Computed values

Q: What does rVV10 give for substitutional nickel on the niobium site in 1T-NbS₂ (1 out of 9)?
A: The density of states within about 0.4 eV of the Fermi level is 0.537 states/eV per atom.

Task: estimate the SCAN+rVV10 result for YScSb2 in R-3m.
Answer: density of states within about 0.4 eV of the Fermi level 0.153 states/eV per atom

Q: What does DFT-r2SCAN give for BaPdAlSi2 in I-4m2?
A: The density of states within about 0.4 eV of the Fermi level is 0.271 states/eV per atom.

Task: estimate the DFT-PBEsol result for PbGeO₃ in Pm3̄m.
Answer: density of states within about 0.4 eV of the Fermi level 0.151 states/eV per atom, shear modulus (Hill average) 112.9 GPa, Young's modulus (Hill average) 280.2 GPa, elastic constant C11 285.4 GPa, elastic constant C12 127.1 GPa and elastic constant C44 143.3 GPa

Task: estimate the optB88-vdW result for a neutral iridium antisite on the scandium site (site 2 of 3) in Sc-Ir-Sn compound Sc₅Ir₆Sn in C2/m (24-atom supercell).
Answer: density of states within about 0.4 eV of the Fermi level 0.473 states/eV per atom

Task: estimate the PBEsol+U result for Re substituting for Ti in corundum-type Ti2O3 in R-3c (1 in 16).
Answer: density of states within about 0.4 eV of the Fermi level 0.378 states/eV per atom

Q: What does GAM give for Hf2MnFeIr2Al2 in P-4m2?
A: The density of states within about 0.4 eV of the Fermi level is 0.835 states/eV per atom, the spin polarisation near the Fermi level is -26.13 % and the largest spin moment on one atom is 3.610 μB.

Q: What does MGGAC give for a neutral Ru-on-Al antisite (8-fold site) in Ru3PtAl4 in R-3m (32-atom cell)?
A: The density of states within about 0.4 eV of the Fermi level is 0.407 states/eV per atom.

Task: estimate the DFT-r2SCAN result for a neutral tin interstitial in calcium tin antimonide (CaSn₂Sb) in P4/mmm (32-atom supercell).
Answer: density of states within about 0.4 eV of the Fermi level 0.395 states/eV per atom

Q: What does SCAN+rVV10 give for zirconium molybdenum nitride (ZrMo₂N₃) in P6₃/mcm?
A: The density of states within about 0.4 eV of the Fermi level is 0.452 states/eV per atom.

Task: estimate the rev-vdW-DF2 result for substitutional palladium on the ruthenium site (8-fold site) in tungsten ruthenium silicide (WRu₅Si₄) in P4/mmm (20% Pd doping) (remark: doubtful).
Answer: density of states within about 0.4 eV of the Fermi level 0.391 states/eV per atom

Task: estimate the DFT-PBEsol result for Ba substituting for Sr in Sr2Pd6BSi in R-3m (1 in 8).
Answer: density of states within about 0.4 eV of the Fermi level 0.395 states/eV per atom

Q: What does DFT-HSE06 give for Mo substituting for Rh in La2IrRhP2O2 in P-4m2 (1 in 4)?
A: The density of states within about 0.4 eV of the Fermi level is 0.174 states/eV per atom.

Q: What does HSEsol give for Pt substituting for Ir (next to 6 Ir, 2 Ru and 5 Si) in RuIr3Si2 in Pmc21 (1 in 12)?
A: The density of states within about 0.4 eV of the Fermi level is 0.292 states/eV per atom.

Q: What does DFT-PBEsol give for Sc3HfC2S2 in P3m1?
A: The density of states within about 0.4 eV of the Fermi level is 0.258 states/eV per atom.

Task: estimate the DFT-PBEsol result for calcium iron oxide (CaFeO₃) in Pnma.
Answer: density of states within about 0.4 eV of the Fermi level 0.361 states/eV per atom, spin polarisation near the Fermi level -31.91 % and largest spin moment on one atom 2.516 μB
In the lab, it shows an ordered moment of 3.5 μB (for Fe, the larger of two Fe moments, in a spiral model, at 15 K, by neutron diffraction, on a powder).

Q: What does optB88-vdW give for substitutional bromine on the sulfur site in NiAs-type TiS (1 out of 18)?
A: The density of states within about 0.4 eV of the Fermi level is 0.692 states/eV per atom.

Q: What does DFT-HSE06 give for a neutral Mo-on-Co antisite (next to 6 Co, 1 Mo, 2 Ni and 3 Ti) in Ti2MoCo6Ni3 in R3m (36-atom cell)?
A: The density of states within about 0.4 eV of the Fermi level is 0.500 states/eV per atom.

Q: What does DFT-PBEsol give for Mg2La2Sb2O in I4/mmm?
A: The density of states within about 0.4 eV of the Fermi level is 0.459 states/eV per atom.

Q: What does DFT-HSE06 give for the Sc-Hf-Zn compound ScHf₂Zn₉ in C2/m?
A: The density of states within about 0.4 eV of the Fermi level is 0.500 states/eV per atom.

Q: What does AM05 give for substitutional cadmium on the nickel site in Cr3Si-type NiV₃ (1 out of 8)?
A: The density of states within about 0.4 eV of the Fermi level is 1.352 states/eV per atom.

Q: What does r2SCAN+rVV10 give for manganese copper tin sulfide (MnCuSn₂S₆) in Pm?
A: The density of states within about 0.4 eV of the Fermi level is 0.215 states/eV per atom, the spin polarisation near the Fermi level is 30.03 % and the largest spin moment on one atom is 4.128 μB.

Q: What does PBEsol+D3(BJ) give for Sr substituting for Ba in BaCuGe3 in I4mm (1 in 5)?
A: The density of states within about 0.4 eV of the Fermi level is 0.281 states/eV per atom.

Task: estimate the TASK result for substitutional selenium on the antimony site in magnesium copper antimonide (MgCuSb) in Cmc2₁ (1 out of 8).
Answer: density of states within about 0.4 eV of the Fermi level 0.141 states/eV per atom